{"compound": "HfSn3S7Se", "space_group": "Pm", "system": "-1% uniaxial strain along [100]", "method": "PBE+D3(BJ)", "energy relative to the unstrained structure [meV/atom]": 0.774, "uniaxial stress (tension positive) [GPa]": -1.054}
{"compound": "GeSi5", "space_group": "Pmma, orthorhombic", "system": "uniaxial [010] strain of -1.6%", "method": "r2SCAN meta-GGA", "distance from Si to its farthest first-shell neighbor [Å]": 2.397, "average lateral strain [%]": 0.314}
{"compound": "B1 magnesium selenide", "method": "PBE+SOC", "compression modulus [GPa]": 61, "lab value": "bulk modulus = 62.8 GPa (powder, energy-dispersive X-ray diffraction under pressure)"}
{"compound": "ReS3SeW", "system": "2D sheet", "method": "DFT (PBE)", "mean NN distance [Å]": 2.420, "vertical distance between the top and bottom atoms [Å]": 3.434, "a-axis length [Å]": 3.184, "b [Å]": 5.559, "⟨d⟩ from the W site to its 6 NNs [Å]": 2.473}
{"compound": "CN3Zr4", "space_group": "Pm-3m, cubic", "system": "(001) in-plane biaxial strain of +2.4%", "method": "r2SCAN+D3(BJ)-ATM+SOC", "near-Fermi-level density of states (DOS, window half-width ≈ 0.2 eV) [states/eV per atom]": 0.288}
{"compound": "BC8 tin", "system": "uniaxial [001] strain of +2%", "method": "rev-vdW-DF2", "near-Fermi-level density of states (DOS, window half-width ≈ 0.2 eV) [states/eV per atom]": 0.318, "energy relative to the unstrained structure [meV/atom]": 1.843, "uniaxial stress (tension positive) [GPa]": 0.840}
{"compound": "HfO9Pb3Ti2", "space_group": "Pmm2, orthorhombic", "method": "HSE03", "calculated Eg^dir [eV]": 3.397}
{"compound": "O6OsSr2Zr", "space_group": "P4/mmm, tetragonal", "method": "PW91", "net spin moment [Bohr magnetons per atom]": 0.0}
{"compound": "AlGaO6Sc2", "space_group": "P-6m2, hexagonal", "method": "r2SCAN meta-GGA", "hole conductivity effective mass (directional harmonic mean) [m_e]": 1.132}
{"compound": "GePdPtSi", "space_group": "Pmn21, orthorhombic", "system": "lattice fixed to that of PtNiGeSi", "method": "DFT (PBEsol)", "mean NN distance [Å]": 2.404, "⟨d⟩ from the Pd site to its 10 NNs [Å]": 2.612}
{"compound": "SeTe7V2W2", "space_group": "Pm, monoclinic", "method": "optB88-vdW", "near-Fermi-level density of states (DOS, window half-width ≈ 0.4 eV) [states/eV per atom]": 0.514}
{"compound": "L12 In3Y", "method": "optB88-vdW", "mean atomic volume [Å^3/atom]": 25, "lab value": "volume = 24.33 Å³/atom (diffraction)"}
{"compound": "ordered W0.25Mo0.75S2", "space_group": "Pmm2, orthorhombic", "system": "(010) in-plane biaxial strain of +0.75%", "method": "rev-vdW-DF2", "remark": "doubtful", "electron effective mass [m_e]": 0.72}
{"compound": "N6Nb3Ta2V", "space_group": "P3m1, trigonal", "system": "P3m1 chemical order, 0% hetero-pairs", "method": "PW91", "calculated VBM–CBM gap [eV]": 0.0}
{"compound": "TaZr", "space_group": "P-3m1, trigonal", "method": "DFT (PBEsol)", "remark": "without LO-TO splitting", "ω_max(Γ) [cm^-1]": 190}
{"compound": "Co2NiSi6", "space_group": "Immm, orthorhombic", "system": "uniaxial [001] strain of +1.5%", "method": "DFT (PBEsol)", "distance from Ni to its farthest first-shell neighbor [Å]": 2.342, "average lateral strain [%]": -0.429}
{"compound": "Al4PAs3", "space_group": "Pmm2", "method": "DFT (PBEsol)", "remark": "doubtful", "average high-frequency dielectric constant": 9.227, "directionally averaged long-wavelength refractive index": 3.038}
{"compound": "AlInSe3", "space_group": "C2/m, monoclinic", "method": "SevenNet-0 (machine-learned potential)", "mean atomic volume [Å^3/atom]": 25}
{"compound": "C2Mn5ScSn2", "space_group": "I4/mmm, tetragonal", "system": "under biaxial strain of +1.5% in the (110) plane, other dimensions fixed", "method": "DFT (PBE)", "near-Fermi-level density of states (DOS, window half-width ≈ 0.2 eV) [states/eV per atom]": 0.808, "electron spin polarization in an energy window around EF [%]": -31.51, "largest atomic spin magnetic moment [Bohr magnetons]": 2.874, "average in-plane normal stress (+ tensile, − compressive) [GPa]": 3.079}
{"compound": "InNiSnZn", "space_group": "P3m1, trigonal", "method": "SevenNet-0 (machine-learned potential)", "minimum optical phonon frequency ω_min at the Γ point (imaginary modes negative) [cm^-1]": 95.90}
{"compound": "HfO6SnSr2", "space_group": "P4/m, tetragonal", "system": "+1.6% axial strain along [100] at fixed cross-section", "method": "DFT (PBE)", "hole conductivity effective mass (directional harmonic mean) [m_e]": 1.205, "energy relative to the unstrained structure [meV/atom]": 2.486, "uniaxial stress (tension positive) [GPa]": 3.760}
{"compound": "La3Mg", "space_group": "Pm-3m, cubic", "method": "MACE-MPA-0 (machine-learned potential)", "arithmetic mean of the Voigt and Reuss shear moduli [GPa]": 15.22, "modulus of elasticity (Hill average) [GPa]": 37.60, "elastic stiffness constant C11 [GPa]": 36.33, "elastic stiffness constant C12 [GPa]": 17.34, "elastic stiffness constant C44 [GPa]": 20.88, "Voigt-Reuss-Hill Poisson ratio ν_VRH": 0.235}
{"compound": "Ta3Cu", "space_group": "Pm-3m", "method": "PET-OMat-S (machine-learned potential)", "minimum optical phonon frequency ω_min at the Γ point (imaginary modes negative) [cm^-1]": 135.2}
{"compound": "AlAs3Ga2", "space_group": "I-4m2, tetragonal", "system": "under biaxial strain of +3% in the (001) plane, other dimensions fixed", "method": "GW (G0W0@PBE)", "calculated Eg^dir [eV]": 0.803}
{"compound": "CuPt-ordered Ga0.5Al0.5As", "method": "HSE06@PBE", "calculated Eg^dir [eV]": 1.358}
{"compound": "C5Pb2Si3", "space_group": "C2, monoclinic", "method": "LAK", "electron effective mass [m_e]": 0.34}
{"compound": "Co3CuTe4", "space_group": "P2/m, monoclinic", "method": "DFT (PBE)", "near-Fermi-level density of states (DOS, window half-width ≈ 0.2 eV) [states/eV per atom]": 0.747, "electron spin polarization in an energy window around EF [%]": -24.18, "largest atomic spin magnetic moment [Bohr magnetons]": 0.660}
{"compound": "Ag3Au", "space_group": "Cmmm, orthorhombic", "system": "uniaxial [001] strain of +3%", "method": "DFT (PBE)", "a-axis length [Å]": 5.901, "b [Å]": 8.121, "c-axis lattice parameter [Å]": 2.995, "density ρ [g/cm3]": 12.04, "mean NN distance [Å]": 2.922, "shortest Ag–neighbor distance in the first coordination shell [Å]": 2.922}
{"compound": "Co2CuPt", "space_group": "Cm, monoclinic", "method": "EAM (force field)", "compression modulus [GPa]": 182}
{"compound": "ordered Hf0.5Ti0.5O2", "space_group": "C2/m, monoclinic", "method": "PBE0", "calculated VBM–CBM gap [eV]": 5.6, "lab value": "Hf0.5Ti0.5O2 (orthorhombic, Pbcn): optical gap = 3.42 eV (film, as deposited, indirect allowed transition, XPS Hf:Ti 0.48:0.52, optical absorption)"}
{"compound": "InGa2YN4", "space_group": "P-42m", "method": "r2SCAN meta-GGA", "hole conductivity effective mass (directional harmonic mean) [m_e]": 1.568}
{"compound": "AsCaISr", "space_group": "Pmm2, orthorhombic", "method": "DFT-LDA", "mean atomic volume [Å^3/atom]": 41}